DFT results

With MACE-MPA-0 (machine-learned potential), we obtain for Hf3TaN [Pm-3m] a shear modulus (Hill average) of 62.68 GPa, a Young's modulus (Hill average) of 168.0 GPa, an elastic constant C11 of 233.2 GPa, an elastic constant C12 of 145.7 GPa, an elastic constant C44 of 79.76 GPa and a Poisson's ratio (Hill average) of 0.340. With DFT-r2SCAN, we obtain for Ni3AgN [Pm-3m] (+3% biaxial strain in the (001) plane) a density of 8.776 g/cm³, a mean distance to the nearest neighbour of 2.058 Å, a shortest distance from Ag to its first shell of neighbours of 2.689 Å, a longest distance from Ag to its first shell of neighbours of 2.762 Å and a strain normal to the (001) plane of -2.527 %. Calculations on GaIn3As4 [P-3m1] with WC (remark: doubtful) yield a density of states within about 0.2 eV of the Fermi level of 0.428 states/eV per atom. Calculations on Ga5PAs4 [R3m] with PET-OMAD-S+D3(BJ) (machine-learned potential) (remark: without LO-TO splitting) yield a highest zone-center phonon of 364 cm-1. With DFT-r2SCAN, we obtain for Mg2La2Ag2Si3Ge [C2] a lowest optical phonon at the zone centre (negative if imaginary) of 77.28 cm⁻¹. With r2SCAN+D3(BJ)-ATM, we obtain for wurtzite gallium phosphide [P6_3mc] ((11-20)-plane biaxial strain: +1.5%, cell clamped out of plane) a mean electronic relative permittivity of 9.354 and a long-wavelength refractive index (mean over directions) of 3.058. In experiments on unstrained GaP (F-43m), the refractive index is 3.02. In experiments on unstrained GaP (cubic, F-43m), the electronic permittivity is 9. With DFT (LDA), we obtain for PtAg8 [I4/mmm] a density of states within about 0.2 eV of the Fermi level of 0.253 states/eV per atom. Calculations on ReNiPdSe6 [P312] (constrained to the MnNiPdSe6 lattice) with rVV10 yield a lowest optical phonon at the zone centre (negative if imaginary) of -60.12 cm⁻¹. Calculations on MoWTi2Si2Ge6 [C2] with GAM (remark: doubtful: it relaxed to a cell whose proportions differ from the given one's by over 8%) yield a volume of 14.2 Å³/atom. With DFT-HSE06, we obtain for Sn2Cd2STe2Se [Pm] (constrained to the Sn2Ge2STe2Se lattice) a calculated band gap of 0.00 eV. Calculations on Ba2ZrGeO6 [Fm-3m] with PET-OMAD-S (machine-learned potential) (remark: without LO-TO splitting) yield a highest zone-center phonon of 735 cm-1. Calculations on Li4Mg2ZnCdAs4 [I-42m] with DFT-HSE06 yield a formation energy of -0.73 eV/atom. With rev-vdW-DF2, we obtain for Mg4LiAg2 [R-3m] (remark: doubtful: it includes the strain energy of another functional's geometry) a formation energy of -0.17 eV/atom. Calculations on Ru2AlNi [Pmm2] with MACE-MPA-0 (machine-learned potential) yield a volume of 13.3 Å³/atom. With r2SCAN+rVV10, we obtain for SnGe3S4 [Pm] (+2.4% biaxial strain in the (001) plane) a volume of 22.6 Å³/atom. Calculations on K3InNb2O8 [P-3m1] with DFT-PBEsol yield a volume of 16.5 Å³/atom. With DFT-PBEsol, we obtain for LuB [P2_1/m] a density of states within about 0.4 eV of the Fermi level of 0.583 states/eV per atom and a highest zone-centre vibration of the computed cell of 958.6 cm⁻¹. With DFT-r2SCAN, we obtain for ZrIr2In [Fm-3m] a density of 14.16 g/cm³, a mean distance to the nearest neighbour of 2.822 Å, a lattice constant a of 6.518 Å and a mean distance from the Zr site to its 8 nearest neighbours of 2.822 Å. With HISS, we obtain for Ba2Te2SeS [P1] (remark: doubtful: it includes the strain energy of another functional's geometry) an energy of mixing from Ba2Se3S and Ba2Te3S in the P1 structure of 15.32 meV/atom. Calculations on In2GaAlN4 [R3m] with AK13 yield a calculated band gap of 1.19 eV. With SG4, we obtain for AuZn [P4/nmm] (constrained to the AuAl lattice) a density of states within about 0.4 eV of the Fermi level of 0.327 states/eV per atom. Calculations on BaPb3O4 [I4mm] with DFT-r2SCAN yield a volume of 21.4 Å³/atom. Calculations on Sc2O2Se [P-3m1] with SevenNet-0 (machine-learned potential) yield a volume of 14.6 Å³/atom. Calculations on Co2NiCdN [P4/mmm] with DFT-PBEsol yield a formation energy of -0.07 eV/atom.